ferroelectric LiTaO3 (R3c)
functional: PBE
V/N: 11 Å3/atom
experiment: volume 10.57 Å³/atom (293 K, diffraction)

SnGeSi10 (Pm, no. 6)
functional: GFN1-xTB (tight binding)
V/N: 23 Å3/atom

In2PAs (Pm, no. 6)
functional: GFN1-xTB (tight binding)
V/N: 27 Å3/atom

MgZnI4 (P2/m)
functional: PET-MAD-S 1.6+D3(BJ) (machine-learned potential)
V/N: 33 Å3/atom

K2PtC2 (P-3m1, no. 164)
functional: PBE
V/N: 25 Å3/atom

Eu4SeS3 (Pm-3m, no. 221)
functional: PBEsol
V/N: 24 Å3/atom

Ca12SiGe3O4 (Pmm2)
functional: SevenNet-0+D3(BJ) (machine-learned potential)
V/N: 20 Å3/atom

3C-gallium phosphide
functional: rSCAN
V/N: 21 Å3/atom
experiment: volume 20.24 Å³/atom (diffraction)

B2 NiAl (Pm-3m)
functional: PET-OMat-S (machine-learned potential)
V/N: 12 Å3/atom
experiment: volume 11.96 Å³/atom (diffraction)

SiGe3 (Imm2, no. 44)
functional: GFN1-xTB (tight binding)
V/N: 24 Å3/atom

Co2CuAg (Pmm2, no. 25)
functional: LDA
V/N: 12 Å3/atom

WC-type niobium nitride
functional: PBEsol
V/N: 11 Å3/atom
experiment: volume 10.44 Å³/atom (diffraction)

Ru2Si (Pnma, no. 62)
functional: PBEsol
V/N: 13 Å3/atom

GeSi2N4 (Fd-3m)
functional: PET-OMAD-S (machine-learned potential)
V/N: 9 Å3/atom

InGaAl2SiO8 (Cm, no. 8)
functional: PBE+D3
V/N: 11 Å3/atom

In4GaBP3As3 (Cm, no. 8)
functional: PBEsol
V/N: 23 Å3/atom